{"formula": "Cu2Si2As3P", "sg": "C2, monoclinic", "xc": "r2SCAN", "bulk modulus K [GPa]": 85}
{"formula": "K2HgTiO4", "sg": "Pnma, orthorhombic", "case": "temperature: 300", "xc": "r2SCAN+rVV10", "largest principal value of the r2SCAN BTE lattice thermal conductivity tensor at room temperature [W/mK]": 2.36, "direction-averaged phonon thermal conductivity of the isotopically pure crystal at room temperature from the Boltzmann transport equation with r2SCAN [W/mK]": 1.57, "4ph scattering rate Γ_4ph normalised by the total rate for heat-carrying modes at room temperature (BTE with r2SCAN force constants) [%]": 10.0, "phonon MFP at 50% of cumulative κL at room temperature from the Boltzmann transport equation with r2SCAN [nm]": 4.7, "r2SCAN-BTE κl ∥ a at room temperature [W/mK]": 1.59, "b-axis κl at room temperature obtained by solving the BTE with the r²SCAN functional [W/mK]": 2.36}
{"formula": "WOsB2", "sg": "P-6m2, hexagonal", "xc": "r2SCAN", "rigidity modulus [GPa]": 212, "elastic modulus (E) [GPa]": 527}
{"formula": "(NO2)SbF6", "sg": "Cmmm, orthorhombic", "xc": "HSE06", "theoretical bandgap energy [eV]": 6.08}
{"formula": "NiGaAlO4", "sg": "Imma", "xc": "r2SCAN+U+rVV10", "formation energy [eV per atom]": -2.38}
{"formula": "Hg2Mo2O7", "sg": "P-1, triclinic", "xc": "r2SCAN", "volume [Å³/atom]": 15.1}
{"formula": "(10-13) ScHfB4 surface", "sg": "P6/mmm, hexagonal", "xc": "r2SCAN", "E_vac − EF [eV]": 3.95}
{"formula": "CaGa3N3", "sg": "R3m, rhombohedral", "xc": "HSE06", "theoretical lowest direct bandgap [eV]": 2.46, "bandgap calculated with spin–orbit coupling (SOC) [eV]": 2.46}
{"formula": "Lu3O4Br", "sg": "Cmcm, orthorhombic", "xc": "r2SCAN", "rigidity modulus [GPa]": 43, "elastic modulus (E) [GPa]": 116}
{"formula": "CoAsS", "sg": "Pbca, orthorhombic", "xc": "r2SCAN", "total magnetic moment per atom [μ_B/atom]": 0.00}
{"formula": "ScSiSe3", "sg": "R-3, rhombohedral", "case": "temperature: 300, bands: hse06, carriers: electrons, doping: 19", "xc": "AMSET without the carriers' screening of phonons (r2SCAN's bands fitted to HSE06's, with spin-orbit coupling)", "S (AMSET, ne = 10¹⁹ cm⁻³, T = 300 K) [μV/K]": -397, "(S²σ)_max (n-type, T = 300 K, AMSET) [μW/(cm K²)]": 11.0, "peak n-type thermoelectric power factor S²σ at room temperature along the most favorable axis, from AMSET [μW/(cm K²)]": 16.4, "AMSET peak σS² along the most favourable axis divided by σS² along the least favourable axis at equal n-type doping and 300 K": 325.3, "maximum figure of merit zT under electron doping at room temperature using an assumed lattice thermal conductivity": 0.29}
{"formula": "RbGeCl3", "sg": "Pnma", "xc": "r2SCAN", "formation energy [eV per atom]": -1.46}
{"formula": "Rb4Au7Sn2", "sg": "R-3m", "xc": "r2SCAN", "volume [Å³/atom]": 30.4, "experiment": "volume 29.88 Å³/atom (diffraction)"}
{"formula": "(1 1 1) Hf2As3 surface", "sg": "P4/nmm, tetragonal", "xc": "r2SCAN+rVV10", "surface energy per unit area [J/m^2]": 1.06}
{"formula": "NaBaMgGeN3", "sg": "C2/m, monoclinic", "xc": "r2SCAN", "formation energy [eV per atom]": -0.62}
{"formula": "Mo2IrB6", "sg": "Cmcm, orthorhombic", "xc": "r2SCAN", "formation energy [eV per atom]": -0.37}